Computed values

ilmenite potassium metaantimonate (applied [0001]–[11-20] shear of +6.75%) was studied in HSE06+D3(BJ)-ATM, where its computed bandgap energy equals 4.20 eV. trigonal Ta2WC3 (#164) was studied in PBE, where its cell volume per atom equals 11.0 Å³/atom. Within PET-OMat-S (machine-learned potential), rhombohedral PtCo2NiSi8 (#160) is found to have a polycrystalline shear modulus in the Voigt-Reuss-Hill approximation of 47.38 GPa, an isotropic Young's modulus in the Voigt–Reuss–Hill (VRH) scheme of 128.2 GPa, a C11 of 214.3 GPa, a C12 of 108.8 GPa, a C13 of 112.9 GPa and a C33 of 212.1 GPa. α-MnS (Fm-3m) was studied in PBEsol (remark: not the ground state), where its DOS within ~0.2 eV of EF equals 0.541 states/eV per atom, its Fermi velocity averaged over the Fermi surface equals 5.547 10⁵ m/s, its spin polarisation in the vicinity of the Fermi level equals -8.64 % and its highest spin moment of any atom equals 4.080 μB. Measurements on MnS (Fm-3m) find an ordered moment of 5 μB (α, for Mn, 4.2 K). Pb2TiSnO6 (P4mm) was studied in MACE-MPA-0 (machine-learned potential), where its E_f equals -2.00 eV/atom. Within LDA, VSe2 (P-3m1) (remark: not the ground state; doubtful) is found to have an electronic DOS g(EF) of 0.826 states/eV per atom and a Fermi velocity averaged over the Fermi surface of 3.139 10⁵ m/s. Within revTPSS, B1 silicon carbide is found to have an E_f of 0.26 eV/atom. As measured, SiC (phase not stated) has a formation enthalpy of -66.2 kJ/mol, or -0.343 eV/atom (298 K). orthorhombic AlB5P6 (#38) (external pressure of 6 GPa) was studied in rev-vdW-DF2, where its lattice constant a equals 6.254 Å, its unit cell dimension b equals 3.254 Å, its length of lattice vector c equals 17.40 Å, its density ρ equals 2.502 g/cm3, its mean NN distance equals 1.870 Å and its minimum first-shell coordination distance d_min of Al equals 2.119 Å. Within PBEsol, cubic strontium titanate (uniaxial strain ∥ [001]: -3%) is found to have a density ρ of 5.236 g/cm3, a mean NN distance of 2.085 Å, a minimum first-shell coordination distance d_min of Sr of 2.724 Å, a longest Sr–X distance (X = first-shell neighbor) of 2.775 Å and a mean transverse normal strain of 0.728 %. Measurements on unstrained SrTiO3 (Pm-3m) find a density of 5.1 g/cm³. Within r2SCAN, La3NbO7 (Cmcm) (+1.2% uniaxial strain along [100]) (remark: doubtful) is found to have a CBM effective mass of 1.55 m_0. Within PBE, orthorhombic Lu4La2Mn23 (#44) is found to have a lattice constant a of 8.449 Å, a unit cell dimension b of 12.08 Å and a length of lattice vector c of 8.475 Å. Within LDA, trigonal MnRuCo2Pb2 (#164) (remark: doubtful: it includes the strain energy of another functional's geometry) is found to have an E_f of 0.52 eV/atom. Within PBE, monoclinic Ge3Si3N8 (#6) (uniaxial strain ∥ [100]: -1.5%) is found to have a CBM effective mass of 0.37 m_0. Within LDA, B1 aluminum nitride is found to have a Hill-averaged Poisson ratio of 0.152, an isotropic aggregate VP of 11.80 km/s, a transverse elastic wave velocity in the polycrystal of 7.564 km/s and a θD^el of 1236 K. When AlN (P63mc) is measured, the Poisson's ratio is 0.238 (ceramic, hot pressed, 1% porosity), the longitudinal speed of sound is 10400 m/s (single crystal, thickness extensional mode) and the transverse speed of sound is 6.4 km/s (from the single-crystal elastic constants). When AlN (wurtzite, P63mc) is measured, the Debye temperature is 1150 K. Within PBE, tetragonal TiTaNbCo9 (#99) (ε_biax = -2% in the (001) plane) is found to have a lattice constant a of 3.542 Å, a length of lattice vector c of 11.04 Å, a density ρ of 10.22 g/cm3, a mean NN distance of 2.505 Å, a minimum first-shell coordination distance d_min of Co of 2.505 Å and a longest Co–X distance (X = first-shell neighbor) of 2.578 Å. h-BN-type magnesium oxide was studied in PBE, where its E_f equals -2.65 eV/atom. Experiment gives MgO (NaCl type, Fm-3m) a formation enthalpy of -601.7 kJ/mol (298 K). cubic barium chloride (#225) (uniaxial strain ∥ [001]: +1.5%) was studied in MACE-MPA-0 (machine-learned potential), where its strain energy per atom equals 0.925 meV per atom and its σ (uniaxial, tension positive) equals 0.579 GPa. Within PBE, trigonal SrAl2Si2 (#164) (external pressure of 1.5 GPa) is found to have a cell volume per atom of 22.3 Å³/atom. Within r2SCAN, fluorite-type platinum dialuminide (#225) is found to have a C44 of 50.33 GPa, a Hill-averaged Poisson ratio of 0.359, an isotropic aggregate VP of 5.016 km/s, a transverse elastic wave velocity in the polycrystal of 2.354 km/s and a θD^el of 306.1 K. Within CHGNet 0.3.0 (machine-learned potential), antifluorite rubidium oxide is found to have a cell volume per atom of 27.2 Å³/atom. In the lab, Rb2O (Fm-3m) shows a volume of 25.52 Å³/atom (diffraction). Within MACE-MPA-0+D3(BJ) (machine-learned potential), hexagonal B6N5P (#187) (remark: without LO-TO splitting) is found to have a highest phonon wavenumber at q = 0 (without LO–TO splitting) of 1707 cm⁻¹. hexagonal Pt6GeSi2 (#189) was studied in PET-OMAD-S (machine-learned potential), where its polycrystalline shear modulus in the Voigt-Reuss-Hill approximation equals 26.30 GPa, its isotropic Young's modulus in the Voigt–Reuss–Hill (VRH) scheme equals 75.74 GPa, its C11 equals 234.5 GPa, its C12 equals 224.1 GPa, its C13 equals 188.4 GPa and its C33 equals 229.5 GPa. Within r2SCAN, orthorhombic silica (#20) (ε_biax = +2% in the (001) plane) (remark: doubtful) is found to have a length of lattice vector c of 8.223 Å and an ε⊥ (normal to the (001) plane) of 0.241 %. Measurements on SiO2 (C2221) find a = 5.034, b = 8.755, c = 8.212 Å (diffraction, on the paper's own axes). Within mBJ, HfZrO4 (P21/c) (+3% biaxial strain in the (001) plane) is found to have a computed bandgap energy of 4.68 eV. cubic indium fluoride (#221) (ε_biax = -3.6% in the (001) plane) was studied in r2SCAN, where its CBM effective mass equals 0.44 m_0. Within PBE0@PBE, monoclinic Ga6P2As3Sb (#8) (applied [100]–[010] shear of +2.25%) (remark: doubtful: a single step from semilocal orbitals may not be sound here) is found to have a computed minimum direct band gap of 1.474 eV. hexagonal Pt6TiSi2 (#174) was studied in PET-OMat-S (machine-learned potential), where its cell volume per atom equals 15.2 Å³/atom. trigonal Hf3Se5Te (#156) was studied in r²SCAN+D3(BJ), where its lattice constant a equals 3.776 Å, its length of lattice vector c equals 18.93 Å, its density ρ equals 7.518 g/cm3 and its mean NN distance equals 2.685 Å. Within PBEsol, hexagonal ZrCo6Si6 (#191) is found to have a DOS within ~0.4 eV of EF of 0.650 states/eV per atom. Within optB88-vdW, α-aluminum phosphate (applied [1-100]–[11-20] shear of +3.6%) (remark: doubtful) is found to have a hole conductivity effective mass (directional harmonic mean) of 4.108 m_0. Within PBEsol, CsAlSe2 (Fd-3m) (remark: doubtful) is found to have an average electronic part of the relative permittivity of 4.765 and a static refractive index n(0) averaged over directions of 2.183. tetragonal MgCdTe2 (#115) was studied in PBEsol (remark: doubtful: the differences between the cells may be largely numerical noise or rounding; without LO-TO splitting), where its highest phonon wavenumber at q = 0 (without LO–TO splitting) equals 266 cm⁻¹.